Computed values

According to GGA-PBEsol, L11 PtCu (at 5 GPa) has a mean Fermi velocity ⟨vF⟩ of 7.590 10⁵ m/s, a ħω_p (directional average) of 7.169 eV, an intraband plasma frequency ωp (E ∥ ab) of 8.013 eV, a direction-averaged ρλ of 7.962 10⁻¹⁶ Ω m², a basal-plane ρλ of 6.509 10⁻¹⁶ Ω m² and an out-of-plane (c-axis) ρλ product of 14.38 10⁻¹⁶ Ω m².
At the DFT-LDA level, ZrVC₂ [P4/mmm, no. 123] shows a volume per atom of 10.6 Å³/atom.
According to DFT-LDA, AlB₂N₃ [I4̄m2, no. 119] (+1% biaxial strain in the (100) plane) has an E_strained − E_unstrained of 3.318 meV per atom and an average in-plane stress (σxx + σyy)/2 (tensile > 0) of 7.842 GPa.
At the r²SCAN level, RuCu₂Al [Fm3̄m, no. 225] shows an E_form of -0.04 eV per atom.
According to r²SCAN, face-centered cubic Ir (at 10 GPa) has a λep of 0.397 and a conduction-electron mean free path at 300 K of 9.595 nm. In the lab, Ir (Fm-3m) at ambient pressure shows an electron–phonon coupling constant of 0.34 (by McMillan's formula, from Tc and Debye temperature with mu* = 0.13).
At the GGA-PBE level, hexagonal NiS shows a bulk modulus B of 137 GPa. When it is measured, the bulk modulus is 156 GPa (NiAs type, diamond-anvil powder XRD).
According to GGA-PBEsol, blue gold (AuIn₂) (+0.5% uniaxial strain along [001]) has a basal-plane ρλ of 11.28 10⁻¹⁶ Ω m², an out-of-plane (c-axis) ρλ product of 11.00 10⁻¹⁶ Ω m², an E_strained − E_unstrained of -0.005 meV per atom and an axial stress under uniaxial loading (tensile positive) of 0.113 GPa.
At the RPBE level, cubic Laves phase ZrMo₂ (+1.2% biaxial strain in the (001) plane) shows a DOS near EF (about ±0.2 eV) of 0.553 states/eV per atom.
At the r²SCAN level, L12 PtCu₃ (+2.4% uniaxial strain along [001]) shows a volume per atom of 12.6 Å³/atom.
According to PET-OMat-S (machine-learned potential), niccolite (NiAs) (+2% biaxial strain in the (0001) plane) has an E_strained − E_unstrained of 6.684 meV per atom and an average in-plane stress (σxx + σyy)/2 (tensile > 0) of 3.466 GPa.
At the PBE0@PBE level, RbSnAs [P63mc] (remark: doubtful: the step to a band edge, which was taken from another method's bands, may not hold here) shows a calculated E_gap of 0.96 eV.
According to PET-OMAD-S (machine-learned potential), Al₂Mo [P4/mmm, no. 123] has a shear modulus (VRH average) of 53.83 GPa, a VRH-averaged elastic modulus E of 139.1 GPa, a maximum zone-centre vibrational frequency of the computational cell of 393.7 cm-1, a polycrystalline Poisson's ratio ν (Hill average) of 0.292, a longitudinal wave speed cL in a polycrystal of 6.428 km/s and a transverse elastic wave velocity in the polycrystal of 3.482 km/s.
According to GGA-PBEsol, Ti₂PtAl [I4/mmm, no. 139] has a basal-plane ρλ of 5.702 10⁻¹⁶ Ω m² and an out-of-plane (c-axis) ρλ product of 12.70 10⁻¹⁶ Ω m².
At the PBEsol on HSE06 bands + spin-orbit coupling level, zinc-blende AlAs [F-43m] shows a spherically averaged electron mobility μn (300 K) of 464.1 cm²/(V s), an average electron mobility μe parallel to the strain plane at 300 K of 464.1 cm²/(V s), an electron mobility μ⊥ (perpendicular to the strained plane, T = 300 K) of 464.1 cm²/(V s), a Tr(μh)/3 at T = 300 K of 191.6 cm²/(V s), an average hole mobility in the strained plane at 300 K of 191.6 cm²/(V s) and a hole mobility μh normal to the plane of strain at 300 K of 191.6 cm²/(V s). In the lab, it shows an electron mobility of 280 cm²/(V s) (300 K, Hall mobility, highest experimental value) and a hole mobility of 105 cm²/(V s) (300 K).
At the PET-OMat-S+D3(BJ) (machine-learned potential) level, antifluorite K₂Te (+2% uniaxial strain along [001]) shows a volume per atom of 44.4 Å³/atom. In the lab, unstrained K2Te (Fm-3m) shows a volume of 45.15 Å³/atom (diffraction).
According to GGA-PBEsol, gamma-VH2 [Fm-3m] has a C44 of 100.6 GPa, a polycrystalline Poisson's ratio ν (Hill average) of 0.284, a longitudinal wave speed cL in a polycrystal of 8.094 km/s, a transverse elastic wave velocity in the polycrystal of 4.445 km/s and a Debye temperature (elastic) of 810.8 K.
At the r²SCAN level, TiMoN [I4₁md, no. 109] (remark: without LO-TO splitting) shows a maximum zone-center phonon frequency (no LO-TO splitting) of 614 cm-1.
At the PBE+D3(BJ) level, Na3As-type Li₃P shows a directional harmonic mean hole mass ⟨1/mh*⟩⁻¹ of 0.648 m_e.
According to GGA-PBEsol, TiWC [P3m1, no. 156] has a volume per atom of 12.3 Å³/atom.
At the TPSS level, ThCr2Si2-type BaPd₂As₂ shows a DOS near EF (about ±0.2 eV) of 0.447 states/eV per atom.
According to GGA-PBEsol, hcp Mg [P6₃/mmc, no. 194] (+3% biaxial strain in the (10-10) plane) has a DOS near EF (about ±0.2 eV) of 0.419 states/eV per atom, a ħω_p (directional average) of 7.827 eV, a direction-averaged ρλ of 9.560 10⁻¹⁶ Ω m² and an average in-plane stress (σxx + σyy)/2 (tensile > 0) of 1.470 GPa.
According to GGA-PBEsol, NiAl [P6̄m2, no. 187] (on the lattice of TiAl) has a total magnetic moment per atom of 0.00 Bohr magnetons per atom.
According to LAK, galena (PbS) (at 2 GPa) has a volume per atom of 27.4 Å³/atom. Experimentally, PbS (Fm-3m) at ambient pressure has a volume of 26.15 Å³/atom (diffraction).
At the GGA-PBEsol level, WMoC2 [P-6m2] shows a DOS near EF (about ±0.2 eV) of 0.178 states/eV per atom, a mean Fermi velocity ⟨vF⟩ of 5.486 10⁵ m/s, a ħω_p (directional average) of 3.818 eV, an intraband plasma frequency ωp (E ∥ ab) of 3.947 eV, a Drude plasma frequency for light polarized along c of 3.546 eV and a direction-averaged ρλ of 19.46 10⁻¹⁶ Ω m².